* MgSnO3 in R32: PBEsol static permittivity 10.6; vs experiment: MgSnO3 (phase not stated): static permittivity 33 (ceramic, 293 K, at 1 MHz)
* Sc₂GaAlN₄ in I4̄, No. 82: r2SCAN static permittivity 11.1
* Li₂HfF₆ in P3̄1m, No. 162, at a pressure of 6 GPa: r2SCAN static permittivity 8.0
* Ruddlesden-Popper Sr₂TiO₄, +1.5% isotropic strain within the (001) plane: PBEsol (remark: doubtful) static permittivity 248.1; vs experiment: unstrained Sr2TiO4 (I4/mmm): static permittivity 42 (polycrystal, microwave dielectric measurement)
* La₂SiO₅ in C2/c, No. 15, biaxially strained by +3% in the (001) plane, cell otherwise fixed: PBEsol static permittivity 14.3
* Ga₂PAs in Cm, No. 8: PBEsol (remark: doubtful) static permittivity 14.1
* rosiaite (PbSb₂O₆): PBEsol static permittivity 16.2
* Sn₃SiO₈ in I4̄2m, No. 121: r2SCAN static permittivity 21.7
* InAlO₃ in R3c, No. 161: PBEsol static permittivity 13.7
* anti-CdCl2-type Cs₂O: PBEsol static permittivity 11.6
* Sr₂Zr₃O₈ in C2/m, No. 12: r2SCAN+D3(BJ)-ATM static permittivity 15.6
* YZn2SbO6 in R3: PBEsol static permittivity 20.0
* RbYO₂ in R3̄m, No. 166: PBEsol static permittivity 15.3
* Al₃P₂As in P3m1, No. 156: PBEsol static permittivity 10.9
* Sr₂LuBiO₆ in C2/m, No. 12: PBEsol static permittivity 26.1
* Mg₂PbO₄ in C2/m, No. 12: PBEsol static permittivity 14.4